When LaInHgS3 [Cmcm] (+1% uniaxial strain along [100], other dimensions held) is calculated with r²SCAN, the hole mass (harmonic mean over directions) is 0.502 m_e, the energy relative to the unstrained cell is 0.295 meV/atom and the uniaxial stress, positive in tension is 0.406 GPa.

When MoW2Se6 [P-6m2, no. 187] (at 2 GPa) is calculated with GFN1-xTB (tight binding), the volume is 19.0 Å³ per atom.

We ran r²SCAN on cyclohexasulfur (sulfur) (+2.25% biaxial strain in the (0001) plane) and found that its mean electron effective mass is 1.33 electron masses.

We ran HSE06 on GaCd2CuS4 [I-42m, no. 121] and found that its calculated band gap is 1.92 eV.

Measurements on SrSnO3 (Pnma) at ambient pressure find a volume of 13.07 Å³/atom (diffraction). We ran r²SCAN on tetragonal strontium stannate (at 1.5 GPa) and found that its volume is 13.2 Å³ per atom.

We ran r²SCAN on In2GaB2P4N [Imm2, no. 44] and found that its density is 4.670 g/cm³, its mean distance to the nearest neighbour is 2.010 Å, its lattice constant a is 3.543 Å, its lattice constant b is 18.05 Å, its lattice constant c is 5.104 Å and its mean distance from the In site to its 4 nearest neighbours is 2.487 Å.

We ran r²SCAN on Cr4Ta3 [I4/mmm, no. 139] and found that its bulk modulus is 236 GPa.

We ran r²SCAN on HgAg2SiS3Se [Cm, no. 8] and found that its bulk modulus is 53 GPa.

When Ta3W2Mo3 [Pmmm] (+2% biaxial strain in the (001) plane) is calculated with PBEsol, the calculated band gap is 0.00 eV.

We ran rSCAN on CdNa2Br4 [Cmmm, no. 65] (-0.75% uniaxial strain along [001]) and found that its mean electron effective mass is 0.39 electron masses.

When zirconium monotelluride (ZrTe) [P6_3mc, no. 186] is calculated with WC (remark: doubtful: it includes the strain energy of another functional's geometry), the formation energy is -0.36 eV per atom.

When BaCaMg4P4 [Cmmm] is calculated with r²SCAN, the formation energy is -0.99 eV per atom.

We ran LDA+SOC on CoRh4Si2 [R-3m, no. 166] and found that its net magnetic moment is 0.31 μB per atom.

When MnCu2AgSe4 [Fmm2, no. 42] is calculated with OFR2, the density of states within about 0.4 eV of the Fermi level is 0.687 states/eV per atom, the spin polarisation near the Fermi level is 26.66 % and the largest spin moment on one atom is 3.419 μB.

When hafnium tungstate (HfW2O8) [P-3m1, no. 164] is calculated with vdW-DF2, the mean electron effective mass is 0.89 electron masses.

When IrLu6TeSe [P-62c, no. 190] is calculated with MGGAC, the density of states within about 0.4 eV of the Fermi level is 0.774 states/eV per atom.